DFT results

indium tin telluride (InSnTe), Ga_{Sn} defect in a sheet, 1 out of 8 by r2SCAN meta-GGA (remark: doubtful: the moment doesn't fit the electron count, so bands are partly filled on this k-mesh) → net spin magnetic moment per cell 0.556 μ_B, largest atomic spin magnetic moment 0.053 μ_B
tetragonal rubidium gadolinium telluride (RbGdTe₄) (space group P4/nbm), (100) surface, film 10.1 angstroms in thickness by PBEsol+SOC → total magnetic moment per atom 1.16 μB/atom
monoclinic Y-Rh-Sn compound Y₂RhSn (space group P2₁/m), (100) surface, film 11.6 angstroms in thickness by r2SCAN meta-GGA → electron work function 3.84 eV
tetragonal Hf₂Ir₂Co₂InGa (space group P4̄m2), Tl_{In} defect, 1 out of 4 by GAM (remark: doubtful: it includes the strain energy of another functional's geometry) → ΔE_sub 1.51 eV
hexagonal manganese germanide (Mn₃Ge) (space group P6₃/mmc), (0001) surface, film 6.2 angstroms in thickness by DFT (PBEsol) (remark: doubtful) → electron work function 4.65 eV
Zr3AuC (space group Cmcm), (110) surface, 6.5 Å film by HSE06 hybrid DFT → electron work function 3.12 eV
CaSn2Te3 (space group P-3m1), (10-10) surface, 3.9 Å film by r2SCAN meta-GGA → E_vac − E_CBM 4.12 eV
Ga2Al2N3P (space group R3m), (11-20) surface, 4.9 Å film by HISS → E_vac − E_CBM 3.46 eV
orthorhombic scandium silver selenide (ScAgSe₂) (space group P2₁2₁2₁), (001) surface, film 13.1 angstroms in thickness by HSE06 hybrid DFT → theoretical energy gap 1.73 eV
MgHg2Zn5S8 (space group P3m1), Sb substituting for Zn (site 4 of 5), 1 in 15 by TM → net spin magnetic moment per cell 0.980 μ_B, largest atomic spin magnetic moment 0.259 μ_B
trigonal TiSiC₂ (space group P3m1), (112̄0) surface, film 8.1 angstroms in thickness by MACE-MPA-0+D3(BJ) (machine-learned potential) → surface formation energy 2.40 J/m^2
MnCoPtGa (space group F-43m), (110) surface, 4.2 Å film by DFT-LDA (remark: doubtful: it includes the strain energy of another functional's geometry) → surface formation energy 2.27 J/m^2
monoclinic Y₆GaAs₂Se₃ (space group C2/m) by DFT-LDA → mean density of states in a window of roughly ±0.4 eV centred on EF 0.316 states/eV per atom
CaO2, (001) film, about 14 Å thick by r2SCAN meta-GGA → ionisation energy 4.09 eV
IrPtGe (space group F-43m), Cu substituting for Pt, 1 in 8 by rVV10 → mean density of states in a window of roughly ±0.4 eV centred on EF 0.335 states/eV per atom
trigonal Zr₃Ti₃Ge₂Si (space group P31m), As_{Ge} defect, 1 out of 12 by HSE06 hybrid DFT → ΔE_sub -1.12 eV
tetragonal Sr₆Hf₆HO₁₇ (space group I422) by r2SCAN meta-GGA (remark: doubtful: the moment doesn't fit the electron count, so bands are partly filled on this k-mesh) → largest atomic spin magnetic moment 0.061 μ_B
cubic In₃P₂O₈ (space group I4̄3d) by r2SCAN meta-GGA → lattice parameter along the a axis 11.17 Å [measured: a = 11.152 Å (293 K, diffraction)]
BeHg3S4 (space group I-42m), (100) surface, 5.6 Å film by PET-OMat-S (machine-learned potential) → surface formation energy 0.47 J/m^2
tetragonal yttrium silver sulfide (YAgS₂) (space group P4̄2₁m), (001) surface, film 16.3 angstroms in thickness by DFT (PBEsol) → E_vac − E_CBM 3.73 eV
monoclinic Ta-Rh compound TaRh (space group P2/m), (001) surface, film 11.3 angstroms in thickness by DFT (PBEsol) → surface formation energy 2.51 J/m^2
SrAuZn11 (space group P-1), neutral Zn vacancy (next to 1 Au, 1 Sr and 12 Zn), 26-atom cell, from the pure elements by r²SCAN+SOC (remark: doubtful: it includes the strain energy of another functional's geometry) → energy of formation 0.79 eV
orthorhombic Ca-La-Au compound CaLa₅Au₆ (space group Immm), (001) surface, film 15.7 angstroms in thickness by optB88-vdW → electron work function 2.29 eV
trigonal GaAl₃AsSb₃ (space group P3m1), (112̄0) surface, film 10.7 angstroms in thickness by sX-LDA → ionisation energy 5.42 eV
orthorhombic Zr-Zn-Al compound Zr₂Zn₃Al₃ (space group Pmmm) by DFT-LDA → mean density of states in a window of roughly ±0.4 eV centred on EF 0.286 states/eV per atom
Bi2O2BrI, neutral Bi-on-I antisite in a sheet, 24-atom cell, from the pure elements by r²SCAN+D4 → energy of formation 3.38 eV
Pt2B (space group P63/mmc), Mg substituting for Pt, 1 in 16 by r2SCAN meta-GGA → ΔE_sub -1.46 eV
Hf2Au3 (space group I4/mmm) by DFT (PBEsol) → formation energy from the elements -0.55 eV/atom
tetragonal Ca-Mg-La compound CaMgLa₂ (space group P4mm), (110) surface, film 7.8 angstroms in thickness by r2SCAN meta-GGA → surface formation energy 0.67 J/m^2
HgSbAs (space group R3m), (11-20) surface, 5.8 Å film by TM → ionisation energy 4.48 eV
tetragonal potassium calcium arsenide (KCaAs) (space group P4/nmm), V_{K}⁰ defect, supercell size: 24 atoms, reference: pure elements by HSE06 hybrid DFT (remark: doubtful: it includes the strain energy of another functional's geometry) → energy of formation 2.18 eV
tetragonal Fe-Pt-Pd compound Fe₂PtPd (space group P4/mmm), (110) surface, film 5.7 angstroms in thickness by EAM (force field) → surface formation energy 2.17 J/m^2